DFT results

Within r2SCAN+rVV10, Ca5B3N6 (space group No. 229) is found to have a spin polarisation of the current, negative for the minority spin of 0.00 %, a root-mean-square Fermi velocity of 2.25 10⁵ m/s, a lowest plasma frequency of any direction of 1.95 eV, a resistivity times mean free path of 32.3 10⁻¹⁶ Ω m², a resistivity times mean free path, along the best axis of 32.3 10⁻¹⁶ Ω m² and a resistivity times mean free path, along the worst axis of 32.3 10⁻¹⁶ Ω m².
Within r2SCAN, YMg2Pt (space group No. 63) is found to have a magnetic moment of 0.00 μB/atom.
K2Pb2Ge2O7 (space group No. 147) was studied in r2SCAN, harmonic, where its lowest optical phonon at Γ (negative if imaginary) by r2SCAN equals 45 cm⁻¹, its highest phonon at Γ without the LO shift by r2SCAN equals 885 cm⁻¹, its lowest phonon among the waves that double the cell (negative if imaginary) by r2SCAN equals 10 cm⁻¹, its most imaginary phonon (negative, or 0 if there is none) by r2SCAN equals 0 cm⁻¹, its top of the phonon spectrum by r2SCAN equals 902 cm⁻¹ and its mean phonon frequency by r2SCAN equals 300 cm⁻¹.
MoMn2B4 (space group No. 71) was studied in r2SCAN, where its redness a* less yellowness b* equals -1.7.
Within Boltzmann equation in r2SCAN, Sr3UN4 (space group No. 42) is found to have a share of the lattice thermal conductivity that is tunnelling between modes at 300 K by the Boltzmann equation in r2SCAN of 5.52 %, a ratio of the best direction's lattice thermal conductivity to the worst's at 300 K by the Boltzmann equation in r2SCAN of 1.60, a lattice thermal conductivity in its worst direction at 300 K by the Boltzmann equation in r2SCAN of 4.07 W/(m K), a mean width of the phonons, as a share of their frequency, at 300 K by the Boltzmann equation in r2SCAN of 3.19 % and a mean lattice thermal conductivity in r2SCAN at 300 K of 5.17 W/(m K).
AlMoO3 (space group No. 11) was studied in r2SCAN+U, where its magnetic moment equals 0.00 μB/atom.
Within r2SCAN, Y3RuAl3Si2 (space group No. 189) is found to have a density of 4.80 g/cm³, an energy above competing phases of -18 meV/atom, a cohesive energy of 5.12 eV/atom and a states at Fermi level of 0.31 per eV per atom.
Within r2SCAN+rVV10, Bi2TeSe2(100) (space group No. 62) is found to have an ionization potential of 5.44 eV.
hcp Pd (space group P63/mmc) was studied in r2SCAN, where its density equals 11.75 g/cm³, its energy above competing phases equals 33 meV/atom, its cohesive energy equals 4.07 eV/atom and its states at Fermi level equals 1.37 per eV per atom. As measured, Pd (Fm-3m) has a cohesive energy of 90.4 kcal/mol. As measured, Pd (cubic, Fm-3m) has a density of 12 g/cm³ (293 K).
The (21-1) surface of Na3HgBi (space group P21/m) was studied in r2SCAN+rVV10, where its surface energy equals 0.43 J/m2.
Within r2SCAN, Pt3TlAs (space group No. 99) is found to have a bulk modulus of 136 GPa.
PdCu5Al2 (space group Pbam) was studied in r2SCAN, where its ratio of the second-greatest to the greatest of the three principal plasma energies equals 0.97, its share of sunlight that a flat surface absorbs equals 25 %, its transmittance of daylight through a film 200 nm thick equals 0.00 %, its plasmonic quality −ε1/ε2 at 555 nm equals 0.62, its reflectance at 555 nm equals 55 % and its contrast of the reflectance between polarisations at 555 nm equals 5 points.
MnGaAl (space group No. 129) was studied in r2SCAN, where its formation energy equals -0.18 eV/atom.
Sc3Co2Ge3 (space group No. 63) was studied in r2SCAN+rVV10, where its width of the hyperbolic range of photon energy equals 0.00 eV, its chroma C* equals 4, its lightness L* equals 73, its redness a* equals 4, its yellowness b* equals 2 and its least plasma energy over polarisations equals 1.10 eV.
Ag2MgMnO4 (space group No. 10) was studied in HSE06, where its theoretical least direct gap equals 2.31 eV.
Within r2SCAN, Ni2Pa3B2N3 (space group No. 139) is found to have a bulk modulus of 237 GPa.
Within r2SCAN, Ni6SiAs(001) (space group No. 123) (spin polarisation off) is found to have a surface energy of 1.74 J/m2.
Within HSE06, BaNb2O3(PO4)2 (space group No. 167) is found to have a theoretical band gap of 4.09 eV. In experiments on BaNb2O3(PO4)2 (R-3m), the band gap is 3.55 eV (powder, UV/Vis spectroscopy).
BeP2 (space group No. 15) was studied in perturbation theory (r2SCAN), where its electronic permittivity, as AMSET was given it equals 9.1.
Within r2SCAN+rVV10, Sc5Pd4Si6(123) (space group No. 71) is found to have a work function of 4.23 eV.
Within the Bethe-Salpeter equation (on r2SCAN's bands), NaCdCl3 (space group Pnma) is found to have a binding energy of the lowest singlet exciton by the Bethe-Salpeter equation of 0.802 eV, a height of the lowest singlet exciton above the lowest triplet of 148.3 meV, a best-polarised oscillator strength of the first bright exciton of 1.0 per nm³, a total oscillator strength of the first bright exciton of 0.34 per nm³, a separation of the lowest singlet from the first that isn't dark of 51 meV and a height of the first bright exciton above the lowest singlet of 51 meV.
Rb3In2Bi3 (space group Cmcm) was studied in r2SCAN+rVV10, where its density equals 6.05 g/cm³, its energy above competing phases equals 14 meV/atom, its cohesive energy equals 2.36 eV/atom and its states at Fermi level equals 0.06 per eV per atom.
Within r2SCAN's bands fitted to HSE06's (with spin-orbit coupling), ordered Mg0.8Cd0.2Te (space group No. 156) is found to have a band gap of the bands used, in HSE06 with spin-orbit coupling of 2.21 eV.
GdCrB4 (space group No. 55) was studied in r2SCAN, where its bulk modulus equals 199 GPa.
Within r2SCAN+rVV10, the (10-1) surface of La2B4O9 (space group P-1) is found to have an ionization potential of 7.12 eV.
LaSc3S6 (space group No. 11) was studied in r2SCAN+rVV10, where its volume equals 21.0 Å³/atom.
Y3Rh7P4 (space group C2/m) was studied in r2SCAN, where its highest vibration at Γ, without the longitudinal shift equals 365 cm⁻¹, its lowest optical vibration equals 75 cm⁻¹ and its frequency of Y in step with its own copies equals 162.2 cm⁻¹.
KCuHfSe3 (space group No. 63) (temperature: 300) was studied in HSE06, where its lattice thermal conductivity along c at 300 K by the Boltzmann equation in HSE06 equals 1.90 W/(m K) and its rise in the lattice thermal conductivity in HSE06 at 300 K with one isotope of each element equals 0.48 %.
Ta4Al5 (space group No. 139) was studied in r2SCAN, where its density equals 9.71 g/cm³, its energy above competing phases equals 56 meV/atom, its cohesive energy equals 5.81 eV/atom and its states at Fermi level equals 0.34 per eV per atom.
Sr4FeIrO8 (space group Cmmm) was studied in r2SCAN, where its bulk modulus equals 129 GPa.
Within r2SCAN, CuRuO4(311) (space group No. 65) is found to have a surface energy of 0.64 J/m2.
Within r2SCAN, AlTiN2 (space group No. 166) is found to have a spread of the superconducting gap over the Fermi surface in r2SCAN, with any correction for spin-orbit coupling of 37 %, a London penetration depth without defects of 46 nm, a coherence length without defects in r2SCAN, with any correction for spin-orbit coupling of 215 nm, a product of λ and the phonons' mean square energy in r2SCAN, with any correction for spin-orbit coupling of 909 meV² and a logarithmic mean energy of the phonons that couple in r2SCAN, with any correction for spin-orbit coupling of 35.2 meV.